First-principles data

Calculations on Cd₅PbTe₂S₄ (P1) with SOGGA yield a volume of 28.2 Å³/atom. With PBEsol, we obtain for hexagonal LiO (P6₃/mmc) a volume of 8.0 Å³/atom. In experiments on LiO (P63/mmc), the volume is 8.47 Å³/atom (diffraction). Calculations on AlCo₃W₂ (Cmmm) ((001) biaxial strain, ε = -3.6%) with PET-OMat-S (machine-learned potential) yield a volume of 12.3 Å³/atom. With WC, we obtain for Ca2Mg2Au4AlGa (C222) a volume of 21.1 Å³/atom. With HSE06, we obtain for CaY₄Ba (P4/mmm) a volume of 39.1 Å³/atom. With PET-OMat-S (machine-learned potential), we obtain for V₅NbN₃ (Cm) a volume of 11.1 Å³/atom. With r2SCAN, we obtain for Pd₃NiSi₈ (Pm3̄m) a volume of 15.3 Å³/atom. Calculations on Ir₃Fe (P4/mmm) ((001) biaxial strain, ε = +0.75%) with PET-OMat-S (machine-learned potential) yield a volume of 14.0 Å³/atom. Calculations on layered hexagonal MoMgN₂ (+1% uniaxial deformation along [0001]) with r2SCAN yield a volume of 9.7 Å³/atom. In the lab, unstrained MoMgN2 (P63/mmc) shows a volume of 9.68 Å³/atom (298 K, diffraction). Calculations on B1 GaN ((111) biaxial strain, ε = -1%) with GFN1-xTB (tight binding) yield a volume of 10.8 Å³/atom. When unstrained GaN (P63mc) is measured, the volume is 11.52 Å³/atom (diffraction). Calculations on AgCuCaSi₂ (I4̄m2) with N12 yield a volume of 16.8 Å³/atom. Calculations on Mn₂LaGe₂ (Fmmm) with HSE06 yield a volume of 20.7 Å³/atom. With PBEsol, we obtain for Ca₂BN₂Cl (R3̄m) a volume of 17.2 Å³/atom. Experimentally, Ca2BN2Cl (Pnma) has a volume of 16.94 Å³/atom (diffraction). Calculations on TeSe₂ (C2) with optB86b-vdW (remark: doubtful: it relaxed to a cell whose proportions differ from the given one's by over 8%) yield a volume of 27.4 Å³/atom. With PBEsol, we obtain for CuCrO2 (Cmcm) (at 3 GPa) a volume of 10.2 Å³/atom. Measurements on CuCrO2 (R-3m) at ambient pressure find a volume of 10.91 Å³/atom (diffraction). Calculations on CaO with PBEsol+D3(BJ) yield a volume of 13.2 Å³/atom. Experimentally, CaO (Fm-3m) has a volume of 13.91 Å³/atom (diffraction). With r2SCAN+SOC, we obtain for In₂ZnHfLi₂ (I4mm) a volume of 18.0 Å³/atom. Calculations on W₂HgZn₃O₈ (P1) (+1.2% uniaxial deformation along [001]) with r2SCAN yield a volume of 14.1 Å³/atom. With BEEF-vdW, we obtain for LaYRu2Co2B4 (C222) (+0.75% uniaxial strain along [100]) a volume of 14.1 Å³/atom. With HSE06, we obtain for NbTlBa₂O₆ (Fm3̄m) a volume of 14.8 Å³/atom. Calculations on Zr2ZnAl (Cmmm) with MS-PBEl yield a volume of 18.8 Å³/atom. With LDA, we obtain for SiS2 (Pnnm) a volume of 16.3 Å³/atom. As measured, SiS2 (I-42d) has a volume of 21.34 Å³/atom (diffraction). With HSE06, we obtain for Ru₂C (Pnnm) a volume of 11.1 Å³/atom. With SevenNet-l3i5 (machine-learned potential), we obtain for AlPdBaSi₂ (I4mm) a volume of 20.8 Å³/atom. With r2SCAN, we obtain for GeNb₂SiSb₂ (P4̄m2) a volume of 18.7 Å³/atom. With r2SCAN, we obtain for BaSrTe2 (P4/mmm) (-2% uniaxial strain along [001]) a volume of 40.5 Å³/atom. With SCAN+rVV10, we obtain for Ta₂HfC₂ (Immm) a volume of 13.4 Å³/atom. Calculations on MgAl2Se4 (I422) with r2SCAN yield a volume of 23.7 Å³/atom. Calculations on ZnBaO₂ (Cmcm) ((001) biaxial strain, ε = -1%) with WC yield a volume of 15.1 Å³/atom. Experimentally, unstrained ZnBaO2 (P3121) has a volume of 16.84 Å³/atom (diffraction). Calculations on half-Heusler NbCoSb (F4̄3m) with HISS yield a volume of 17.0 Å³/atom. Calculations on SrCaTe2 (R-3m) with PET-MAD-S 1.6+D3(BJ) (machine-learned potential) yield a volume of 34.3 Å³/atom. Calculations on RuCoMo₂W (Fmm2) with SevenNet-l3i5 (machine-learned potential) yield a volume of 14.6 Å³/atom.